Calculations on the (11-20) surface of BaSrF2I2 (R-3m) (4.3 Å film) with DFT (PBEsol) yield an E_vac − E_CBM of 2.2 eV. With PW91, we obtain for the fluorite-type SrF2(111) surface (film thickness 10.2 Å) an E_vac − E_CBM of 1.5 eV. Calculations on the α-cristobalite-like CO2(101) surface (P4_12_12) (film thickness 9.9 Å) with DFT (PBE) yield an E_vac − E_CBM of 4.7 eV. Calculations on the (11-20) surface of HfZr2S6 (P-3m1) (9.3 Å film) with DFT-LDA yield an E_vac − E_CBM of 5.0 eV. Calculations on the monoclinic Al4GeO8(001) surface (C2/m) (film thickness 7.6 Å) with DFT (PBE) yield an E_vac − E_CBM of 4.9 eV. With SCAN, we obtain for an isolated sheet of ordered GeTe0.75Se0.25 an E_vac − E_CBM of 3.5 eV. Calculations on the (110) surface of chalcopyrite CuAlSe2 (I-42d) (5.9 Å film) with PBE+D3(BJ) yield an E_vac − E_CBM of 4.8 eV. Calculations on the (11-20) surface of HfSiC2 (R3m) (9.9 Å film) with HSE06@PBE yield an E_vac − E_CBM of 2.6 eV. Calculations on the delafossite AgAlO2(11-20) surface (R-3m) (film thickness 7.3 Å) with HSE06@PBE yield an E_vac − E_CBM of 3.6 eV. With DFT-LDA, we obtain for the (11-20) surface of Al2CS (R3m) (6.9 Å film) an E_vac − E_CBM of 4.0 eV. Calculations on an isolated sheet of 3R-GaSe (thickness of 2 layers) with PBE+D3(BJ) yield an E_vac − E_CBM of 4.0 eV. When GaSe (phase not stated) is measured, the electron affinity is 3.35 eV. Calculations on the (10-10) surface of wurtzite GaP (P63mc) (10.0 Å film) with PBE+D3(BJ) yield an E_vac − E_CBM of 3.7 eV. When GaP (cubic, F-43m) is measured, the electron affinity is 4 eV. Calculations on an isolated sheet of tetragonal GeS2 (P4_2/nmc) (thickness of 4 layers) with DFT (r2SCAN) yield an E_vac − E_CBM of 4.3 eV. With hybrid DFT (HSE06), we obtain for the neutral V_Sn defect in a sheet of SnSe2 (calculated in a cell of 36 atoms) an E_vac − E_CBM of 5.1 eV. With DFT-LDA, we obtain for an isolated sheet of tetragonal CdCl2 (P-4m2) (thickness of 5 layers) an E_vac − E_CBM of 4.7 eV. Calculations on an isolated sheet of Bi2Sb2As2Se2Te7 with DFT (r2SCAN) (remark: doubtful) yield an E_vac − E_CBM of 4.6 eV. Calculations on the (110) surface of thortveitite-type In2Ge2O7 (C2/m) (5.3 Å film) with DFT (PBE) yield an E_vac − E_CBM of 5.8 eV. Calculations on the orthorhombic Ga5NP3As(100) surface (Imm2) (film thickness 3.8 Å) with DFT (r2SCAN) yield an E_vac − E_CBM of 4.3 eV. Calculations on the monoclinic In2GaAlAs3P(010) surface (Cm) (film thickness 10.3 Å) with DFT (PBE) yield an E_vac − E_CBM of 4.0 eV. With PBE+D3(BJ), we obtain for an isolated sheet of rhombohedral InSe (R3m) (thickness of 2 layers) an E_vac − E_CBM of 4.6 eV. Experimentally, InSe (layered, R3m) has an electron affinity of 4.45 eV (few layers). Calculations on the (11-20) surface of BaNa2S2 (P-3m1) (13.6 Å film) with DFT (r2SCAN) yield an E_vac − E_CBM of 1.5 eV. With revPBE+D3(BJ), we obtain for an isolated sheet of monoclinic In6Te2Se3S (Cm) (layer count 1) an E_vac − E_CBM of 4.1 eV. With PBE+D3(BJ), we obtain for an isolated sheet of CdI2-type HfSe2 (thickness of 2 layers) an E_vac − E_CBM of 5.0 eV. Calculations on the (10-10) surface of wurtzite GaN (P63mc) (8.4 Å film) with RPBE+D3 yield an E_vac − E_CBM of 4.0 eV. In experiments on it, the electron affinity is 4.06 eV ((10-10) face, scanning tunnelling spectroscopy in vacuum). Calculations on an isolated sheet of monoclinic Pt3SSe5 (Cm) (layer count 1) with optB86b-vdW (remark: doubtful) yield an E_vac − E_CBM of 4.6 eV. Calculations on the trigonal ordered CdS0.5Se0.5(11-20) surface (P3m1) (film thickness 6.4 Å) with DFT (PBE) yield an E_vac − E_CBM of 4.1 eV. Calculations on an isolated sheet of monoclinic ordered W0.5Mo0.5S2 (Cm) (layer count 1) with HSE06@PBE yield an E_vac − E_CBM of 3.7 eV. With HSE03, we obtain for the chalcopyrite ZnGeP2(110) surface (film thickness 7.8 Å) an E_vac − E_CBM of 4.5 eV. When ZnGeP2 (I-42d) is measured, the electron affinity is 3.5 eV. Calculations on the (11-20) surface of GaAlN2 (R3m) (9.4 Å film) with HSE06@PBE yield an E_vac − E_CBM of 3.2 eV. Calculations on the orthorhombic SrCuO2(001) surface (film thickness 8.0 Å) with DFT (PBEsol) yield an E_vac − E_CBM of 3.5 eV. With DFT (PBE), we obtain for the rhombohedral ordered Cd0.2Zn0.8S(11-20) surface (R3m) (film thickness 7.7 Å) an E_vac − E_CBM of 3.5 eV. With DFT (r2SCAN), we obtain for an isolated sheet of monoclinic SbBr3 (C2/m) (layer count 1) an E_vac − E_CBM of 4.1 eV.